Calculated properties

Rh2Zr3Cd (Fmmm, orthorhombic), in the Rh2CdIn3 lattice by HSE06 hybrid DFT (remark: without LO-TO splitting) -> highest zone-center phonon frequency 245 cm-1
delafossite CuGaO2 (R-3m, rhombohedral) by DFT (PBEsol) (remark: without LO-TO splitting) -> highest zone-center phonon frequency 705 cm-1; vs observed: highest zone-centre phonon = 729 cm⁻¹ (rhombohedral delafossite, Raman spectroscopy)
Rb2PbCd2Te4 (C2/m) by HISS (remark: without LO-TO splitting) -> highest zone-center phonon frequency 166 cm-1
RbCrF6 (R-3), -3.6% biaxial strain in the (0001) plane by HSE06 hybrid DFT (remark: without LO-TO splitting) -> highest zone-center phonon frequency 686 cm-1
Pb3Sn3SeS5 (Cm), -0.75% biaxial strain in the (100) plane by MACE-MPA-0 (machine-learned potential) (remark: without LO-TO splitting) -> highest zone-center phonon frequency 222 cm-1
Ni2AgCuIn2 (P3m1, trigonal), biaxial ε∥ = -2%, (11-20) plane by DFT (PBEsol) (remark: without LO-TO splitting) -> highest zone-center phonon frequency 231 cm-1
AgInSnSe4 (I-4) by r2SCAN meta-GGA (remark: without LO-TO splitting) -> highest zone-center phonon frequency 234 cm-1
Ti2WIn (P4/mmm, tetragonal), +2% [110] uniaxial strain by PET-OMat-S (machine-learned potential) (remark: without LO-TO splitting) -> highest zone-center phonon frequency 284 cm-1
ZrRuNiAl (F-43m) by HSE06 hybrid DFT (remark: without LO-TO splitting) -> highest zone-center phonon frequency 284 cm-1
Sn3Si5GeC3 (Cm), +3% biaxial strain in the (001) plane by DFT (PBEsol) (remark: without LO-TO splitting) -> highest zone-center phonon frequency 700 cm-1
Sc2S (P4/nmm, tetragonal) by PET-OMat-S (machine-learned potential) (remark: without LO-TO splitting) -> highest zone-center phonon frequency 354 cm-1
Gd4Pd3PtBi4 (P-43m) by r2SCAN meta-GGA (remark: without LO-TO splitting) -> highest zone-center phonon frequency 140 cm-1
MgY2HfO6 (R-3), on the lattice of MgLa2HfO6 by HSEsol (remark: without LO-TO splitting) -> highest zone-center phonon frequency 676 cm-1
PdPt5Ag2 (Immm), +1.6% uniaxial strain along [001], other dimensions held by PET-OMat-S (machine-learned potential) (remark: without LO-TO splitting) -> highest zone-center phonon frequency 201 cm-1
BaCF (C2/m, monoclinic) by BEEF-vdW (remark: without LO-TO splitting) -> highest zone-center phonon frequency 1857 cm-1
hexagonal delafossite YCuO2, biaxial ε∥ = -0.5%, (0001) plane by DFT (PBEsol) (remark: without LO-TO splitting) -> highest zone-center phonon frequency 730 cm-1
MgCd3STe3 (Amm2, orthorhombic) by r2SCAN meta-GGA (remark: without LO-TO splitting) -> highest zone-center phonon frequency 274 cm-1
Y6AlGaSe4 (C2/m, monoclinic) by r2SCAN meta-GGA (remark: without LO-TO splitting) -> highest zone-center phonon frequency 305 cm-1
NaLiZnSnSe4 (Pc) by DFT (PBEsol) (remark: without LO-TO splitting) -> highest zone-center phonon frequency 332 cm-1
MgPt2Al (I4/mmm, tetragonal), in the MgPt2In lattice by DFT (PBEsol) (remark: without LO-TO splitting) -> highest zone-center phonon frequency 305 cm-1
ZrIrLiAl (F-43m), on the lattice of ZrIrCuAl by r2SCAN meta-GGA (remark: without LO-TO splitting) -> highest zone-center phonon frequency 424 cm-1
stannite-type Cu2ZnGeSe4, ε = -3.6% along [100], all other strain components zero by DFT-LDA (remark: without LO-TO splitting) -> highest zone-center phonon frequency 280 cm-1
beta-BeO by r2SCAN meta-GGA (remark: without LO-TO splitting) -> highest zone-center phonon frequency 996 cm-1; vs observed: BeO (bromellite, P63mc): highest zone-centre phonon = 1097 cm⁻¹ (Raman)
Ti5Ga (Cmmm, orthorhombic) by r2SCAN meta-GGA (remark: without LO-TO splitting) -> highest zone-center phonon frequency 264 cm-1